Calculated properties

DFT-PBE predicts that AlB2-type titanium diboride in P6/mmm has a density of states within about 0.4 eV of the Fermi level of 0.134 states/eV per atom, a Drude plasma energy (mean over directions) of 3.626 eV, a Drude plasma energy (in the basal plane) of 3.717 eV, a Drude plasma energy (along c) of 3.437 eV, a resistivity times mean free path, ρλ (mean over directions) of 22.16 10⁻¹⁶ Ω m² and a resistivity times mean free path, ρλ (in the basal plane) of 20.40 10⁻¹⁶ Ω m².

LAK predicts that an aluminum substitutional on tin (Al_Sn) (next to 2 Si and 2 Sn) in Sn4Ge3Si3 in Imm2 (25% Al doping) has a density of states within about 0.4 eV of the Fermi level of 0.147 states/eV per atom.

DFT-r2SCAN predicts that the (110) surface of zinc-blende CdTe in F-43m (6.8 Å film) has an ionization energy of 5.51 eV. In experiments on it, the ionisation energy is 5.78 eV ((110) face).

DFT-PBE gives M'-type yttrium orthotantalate a theoretical widest gap near the Fermi level of 4.079 eV and a theoretical gap between filled and empty levels of 4.079 eV. Experiment gives it an optical gap of 5.1 eV (at an unstated temperature, from absorption and luminescence, on a powder).

HSE06@PBE predicts that the (110) surface of ZrPtSi in F-43m (10.8 Å slab) (remark: doubtful: the step to a band edge, which was taken from another method's bands, may not hold here) has a theoretical band gap of 0.42 eV.

PBE+D3(BJ) gives a two-dimensional structure of Al2InGaTeSe3 in Cm (number of layers: 4) (remark: doubtful) an electron affinity of 4.60 eV.

rev-vdW-DF2 predicts that a sheet of HfTaSe4 in P2/m (1 layer) has an energy of formation of -1.00 eV/atom.

DFT (LDA) predicts that a nitrogen substitutional on oxygen (N_O) (next to 1 Ti and 2 V) in HfTiV2O8 in Immm (12.5% N doping) has a density of states within about 0.4 eV of the Fermi level of 0.293 states/eV per atom, a spin polarisation near the Fermi level of 65.28 %, a net spin moment of the cell of 0.968 μB and a largest spin moment on one atom of 0.689 μB.

DFT-r2SCAN predicts that Te (tellurium) in Cmmm has a density of states within about 0.2 eV of the Fermi level of 0.520 states/eV per atom and a mean Fermi velocity of 16.54 10⁵ m/s.

DFT-PBEsol predicts that the (001) surface of rock salt scandium mononitride (4.5 Å slab) (remark: doubtful: it includes the strain energy of another functional's geometry) has a surface energy of 1.36 J/m2.

DFT-PBE gives the (001) surface of rock salt sodium bromide in Fm-3m (6.0 Å slab) a surface energy of 0.11 J/m2. Experiment gives it a surface energy of 0.178 J/m² ((001) face, extrapolated to 0 K, cleavage or contact angle).

DFT-r2SCAN predicts that In2AlAsSb2 in P3m1 has a lattice constant a of 4.429 Å and a lattice constant c of 10.93 Å.

rev-vdW-DF2 predicts that a neutral Te vacancy (site 2 of 4) in WMo3Te8 in Pmm2 (24-atom cell) has a mean outward shift of the defect site's first shell of neighbours of -0.083 Å and a largest shift of a host atom of 0.103 Å.

DFT (LDA) gives a two-dimensional structure of GeSSe in P2/m (number of layers: 3) (remark: doubtful) a density of states within about 0.2 eV of the Fermi level of 0.148 states/eV per atom.

DFT (LDA) predicts that the (10-10) surface of wurtzite MgTe in P63mc (4.0 Å film) (remark: doubtful: it includes the strain energy of another functional's geometry) has a surface energy of 0.34 J/m2.

MACE-MPA-0 (machine-learned potential) predicts that the (111) surface of fcc ruthenium metal (17.6 Å slab) has a surface energy of 2.31 J/m2.